Simulation summary

strontium palladium tin phosphide (SrPd$_2$SnP) [I4mm, tetragonal], +2.4% biaxial strain in the (001) plane
functional: HSE
density of states within about 0.2 eV of the Fermi level: 0.301 states/eV per atom

lanthanum nickel oxide (LaNiO$_3$) [Imma, orthorhombic], -4.5% biaxial strain in the (001) plane
functional: r²SCAN
lattice constant a: 5.137 Å
lattice constant b: 7.237 Å
lattice constant c: 5.702 Å
density: 7.696 g/cm³
mean distance to the nearest neighbour: 1.999 Å
shortest distance from Ni to its first shell of neighbours: 1.849 Å
observed: unstrained LaNiO3 (rhombohedral, R-3c): density = 7.219 g/cm³

GaAl2S3 [C2/m]
functional: SevenNet-0+D3(BJ) (machine-learned potential)
shear modulus (Hill average): 13.13 GPa
Young's modulus (Hill average): 34.88 GPa
Poisson's ratio (Hill average): 0.329

Ca$_2$Sr$_2$SiGe [Imma, orthorhombic], +3% biaxial strain in the (001) plane
functional: HSE
theoretical band gap: 1.1 eV

Mg-Ti-Ag compound MgTiAg$_4$ [Cmmm, orthorhombic], -1.5% uniaxial strain along [100]
functional: r²SCAN
longest distance from Ag to its first shell of neighbours: 3.011 Å
mean transverse strain: 0.346 %

magnesium cadmium sulfide (MgCdS$_2$) [Cm, monoclinic]
functional: HSE
energy relative to the Pmc21 order: 2.704 meV/atom

Ca-Zn-Bi compound CaZn$_2$Bi$_2$ [P$\bar{3}$m1, trigonal]
functional: PET-OMAD-S (machine-learned potential)
remark: without LO-TO splitting
highest zone-center phonon frequency: 165 cm-1

BaV3O8 [P21/m]
functional: r²SCAN
volume: 13 Å³/atom

CdHg4Se3Te2 [Cm]
functional: r²SCAN
volume: 32 Å³/atom

Zr-Cr-Cu compound Zr$_3$Cr$_2$Cu [Cmmm, orthorhombic]
functional: GGA-PBEsol
density of states within about 0.2 eV of the Fermi level: 1.232 states/eV per atom
spin polarisation near the Fermi level: -33.93 %
largest spin moment on one atom: 1.280 μB

titanium nickel silicide (TiNi$_2$Si$_3$) [I4/mmm, tetragonal]
functional: r²SCAN
density of states within about 0.4 eV of the Fermi level: 0.429 states/eV per atom

Hf3MnPd12 [P4/mmm], +3% shear strain between [001] and [110]
functional: r²SCAN
density of states within about 0.4 eV of the Fermi level: 0.320 states/eV per atom
spin polarisation near the Fermi level: 4.70 %
energy relative to the unstrained cell: 4.595 meV/atom
shear stress: 3.151 GPa

C14H14N4O4 [P-1], at 2 GPa
functional: r2SCAN+D3(BJ)
volume: 8 Å³/atom
observed: C14H14N4O4 (P-1) at ambient pressure: volume = 9.93 Å³/atom (298 K, diffraction)

MgAl2O4 [R3m], -3.6% uniaxial strain along [11-20]
functional: PET-OMat-S (machine-learned potential)
energy relative to the unstrained cell: 11.23 meV/atom
uniaxial stress, positive in tension: -10.51 GPa

MoSi$_4$C$_5$ [R3m, rhombohedral], +1% biaxial strain in the (0001) plane, other dimensions held
functional: LDA
density of states within about 0.2 eV of the Fermi level: 0.134 states/eV per atom

Pt-Ni compound Pt$_5$Ni [P4/mmm, tetragonal], spins ferromagnetic
functional: GGA-PBEsol
remark: doubtful
net magnetic moment: 0.2 μB/atom

CuZnGa$_2$In$_2$O$_8$ [Pm, monoclinic], +2% uniaxial strain along [010], other dimensions held
functional: r²SCAN
net magnetic moment: 0.1 μB/atom

Co-In compound CoIn$_3$ [P4$_2$/mnm, tetragonal], -1.6% biaxial strain in the (100) plane
functional: r²SCAN
density of states within about 0.4 eV of the Fermi level: 0.394 states/eV per atom
energy relative to the unstrained cell: 5.426 meV/atom
mean in-plane stress, positive in tension: -2.633 GPa

magnesium zinc chloride (MgZn$_2$Cl$_6$) [C2/m, monoclinic], -2.25% biaxial strain in the (001) plane, other dimensions held
functional: PBE0
theoretical smallest direct gap: 6.915 eV

AsS (arsenic(II) sulfide) [C2/c, monoclinic]
functional: rev-vdW-DF2
lattice constant a: 10.07 Å
lattice constant b: 8.738 Å
lattice constant c: 9.283 Å
density: 3.576 g/cm³
mean distance to the nearest neighbour: 2.275 Å
β of the conventional cell: 103.4 °
observed: a = 9.962, b = 9.313, c = 8.871 Å (beta (high-temperature polymorph), monoclinic C2/c, single crystal, single-crystal X-ray diffraction, on the paper's own axes); AsS (monoclinic): density = 3.5 g/cm³ (298 K)

strontium platinum phosphide (SrPtP$_6$) [C2/m, monoclinic]
functional: r²SCAN
theoretical smallest direct gap: 0.949 eV

magnesium cadmium selenide (MgCd$_4$Se$_5$) [I$\bar{4}$, tetragonal]
functional: GGA-PBEsol
remark: doubtful
mean electronic relative permittivity: 7.069
long-wavelength refractive index (mean over directions): 2.659

vanadium chromium phosphide (VCrP$_8$) [C2, monoclinic], on the lattice of TiCrP8
functional: GGA-PBEsol
net magnetic moment: 0.0 μB/atom

C6H18SSi2 [C2/c], at 6 GPa
functional: r2SCAN+rVV10
volume: 7 Å³/atom
observed: C6H18SSi2 (C2/c) at ambient pressure: volume = 10.43 Å³/atom (100 K, diffraction)